DFT results

PBEsol gives Mo1 Ta1 W2 (P2/m) (-1% uniaxial strain along [010]) a N(E) within ~0.2 eV of E_F of 0.376 states/eV per atom, a mean magnitude of the group velocity on the Fermi surface of 7.751 10⁵ m/s, an E_strain of 1.721 meV atom⁻¹ and a σ_uniaxial (tensile > 0) of -3.239 GPa. PBEsol gives Fe3Co3Mn2 (Pmmm) (on the lattice of Fe3Co3Pt2) a N(E) within ~0.2 eV of E_F of 1.603 states/eV per atom, a spin polarisation near the Fermi level of -10.87 % and a highest spin moment of any atom of 2.723 μB. PBEsol gives Cs1 Ga1 Se1 Te1 (Pmm2) a N(E) within ~0.2 eV of E_F of 0.175 states/eV per atom and a mean magnitude of the group velocity on the Fermi surface of 3.376 10⁵ m/s. PBE predicts that face-centered cubic Ni (-0.75% uniaxial strain along [110]) has a N(E) within ~0.2 eV of E_F of 1.671 states/eV per atom, a mean magnitude of the group velocity on the Fermi surface of 2.870 10⁵ m/s, a spin polarisation near the Fermi level of -79.54 %, a highest spin moment of any atom of 0.672 μB, an E_strain of 0.641 meV atom⁻¹ and a σ_uniaxial (tensile > 0) of -2.691 GPa. As measured, unstrained Ni (Fm-3m) has an ordered moment of 0.62 μB (for Ni, neutron scattering). PBE predicts that Sr2TiCrO6 (P4/mmm) (-2.25% biaxial strain in the (001) plane) has a N(E) within ~0.2 eV of E_F of 0.278 states/eV per atom, a spin polarisation near the Fermi level of 97.57 %, a highest spin moment of any atom of 1.838 μB, an E_strain of 13.65 meV atom⁻¹ and a mean biaxial stress (tension positive) of -8.566 GPa. LDA predicts that Ge4 Ni1 Pd2 Pt1 (Pm) (-0.8% biaxial strain in the (001) plane) has a N(E) within ~0.2 eV of E_F of 0.321 states/eV per atom, an E_strain of 1.184 meV atom⁻¹ and a mean biaxial stress (tension positive) of -1.569 GPa. AM05 gives Zr2CS MAX phase (P63/mmc) a N(E) within ~0.2 eV of E_F of 0.209 states/eV per atom. PBEsol predicts that Au2 Ge1 (P6_3/mmc) (on the lattice of Au2In) has a N(E) within ~0.2 eV of E_F of 0.307 states/eV per atom.